formula  symmetry  system  method  result  experiment
TiMoO4F2  P1  -  DFT-HSE06  calculated E_gap 4.0 eV  -
CaHg3As6O18Br2  P1  -  DFT-r2SCAN  volume per atom 15 Å³ per atom  -
HfNi4As4  Pm  -  r2SCAN+rVV10  enthalpy of formation -0.5 eV per atom  -
GaCoCr2  P2_1/m  -  DFT-r2SCAN  volume per atom 13 Å³ per atom  -
ThCoCl6  C2/c  -  HSE06+D3  calculated minimum vertical gap between the valence and conduction bands 4.31 eV; density 4.29 g/cm³  -
Mn2Sc2S5  I-4  -  r2SCAN+rVV10  net magnetization 0.0 Bohr magnetons per atom  -
GaPd2As(011) surface  Pmn2_1  -  DFT-r2SCAN  surface energy σ 1.1 J m⁻²  -
PtRh3Mn4  R-3m  -  DFT-r2SCAN  reaction energy for releasing solid Mn 0.85 eV per Mn atom  -
nickel phosphate (Ni3(PO4)2)  P2_1/c  -  DFT-r2SCAN  net magnetization 0.0 Bohr magnetons per atom  -
MoSbO5  Pc  -  HSE06+D3  enthalpy of formation -1.6 eV per atom  -
Nb3SbS6  R-3m  -  r2SCAN+rVV10  density 5.03 g/cm³; energy relative to competing phases 114 meV per atom; cohesive energy per atom 5.17 eV per atom; D(EF) 0.55 per eV per atom  -
ordered Hf0.125Ti0.875  Im-3m  -  DFT-r2SCAN  enthalpy of formation 0.1 eV per atom  -
CrMn6O7  P-4m2  -  r2SCAN+U  volume per atom 13 Å³ per atom  -
Tl4In2Se5  P21/c  (100) surface  r2SCAN+rVV10  ionisation energy 3.9 eV  -
TcN  P4/mbm  -  DFT-r2SCAN  net magnetization 0.0 Bohr magnetons per atom  -
Zr7B8N3  P-3m1  Va_{N}^0 center  DFT-r2SCAN  E_f(VX) for the most electronegative element X 3.28 eV; change in total cell magnetization due to one vacancy 0.00 Bohr magnetons  -
BaV2O2F8  P622  no spin  DFT-HSE06  calculated minimum vertical gap between the valence and conduction bands 5.59 eV; density 2.43 g/cm³  -
ordered Mg1.5Zn0.5Fe2Pd3Al3  Pmmm  double counting: fixed, bands: r2scan, kelvin: 600  r2SCAN+DMFT at 600 K with a fixed double counting, paramagnetic  band gap of the paramagnetic state from DMFT 0.0 eV; largest dynamically screened local magnetic moment along a single axis in the paramagnetic phase (DMFT) 0.70 Bohr magnetons; largest instantaneous local magnetic moment along one axis from DMFT 1.76 Bohr magnetons  -
strontium carbonate (SrCO3)  P6_3/mmc  -  DFT-r2SCAN  volume per atom 17 Å³ per atom  SrCO3 (Pnma): volume 12.95 Å³/atom (diffraction)
TiPdO4  I4_1md  without spin polarization  DFT-r2SCAN  enthalpy of formation -1.9 eV per atom  -
ScSbF6  Pnma  -  r2SCAN+rVV10  calculated minimum vertical gap between the valence and conduction bands 5.24 eV  -
Nb3Ge5  I-42m  -  PET-MAD, harmonic, on a structure that the potential relaxed and DFT didn't  MLIP-predicted lowest ω_opt(Γ) (< 0 if imaginary) 89 1/cm; MLIP highest zone-center phonon frequency without the non-analytical correction 296 1/cm; phonon ω_min over cell-doubling q (ML potential, < 0 if imaginary) 50 1/cm; imaginary soft-mode frequency from an ML potential (most negative value, 0 if none) 0 1/cm; MLIP maximum phonon frequency 297 1/cm; mean phonon frequency ⟨ω⟩ (MLIP) 185 1/cm  -
WMnSrO6  P-31c  -  r2SCAN+U  volume per atom 13 Å³ per atom  -
AuCAs  P6_3mc  -  r2SCAN+rVV10  volume per atom 15 Å³ per atom  -
Hf4Zr3N  P6322  -  DFT-PBEsol  calculated E_gap 0.0 eV  -
VAlBeSiO6  Pna2_1  -  r2SCAN+U  calculated E_gap 1.7 eV  -
LaZnO2  P21/c  -  DFT-r2SCAN  density 5.86 g/cm³; energy relative to competing phases 115 meV per atom; cohesive energy per atom 5.37 eV per atom  -
ordered Ta0.5Nb0.5Te2  P2_1/m  without spin polarization  r2SCAN+rVV10  density 8.16 g/cm³; cohesive energy per atom 4.65 eV per atom; D(EF) 0.471 per eV per atom  -
InCdSrSb2(10-17) surface  R-3m  -  r2SCAN+rVV10  ionisation energy 3.9 eV  -
Y4InN5  C2/m  -  DFT-r2SCAN  density 6.29 g/cm³; energy relative to competing phases 44 meV per atom; cohesive energy per atom 5.83 eV per atom  -
Rb3K11Se3P4O16  P1  -  DFT-r2SCAN  volume per atom 19 Å³ per atom  -
Hf3O(21-31) surface  R-3c  -  DFT-r2SCAN  surface energy σ 2.2 J m⁻²  -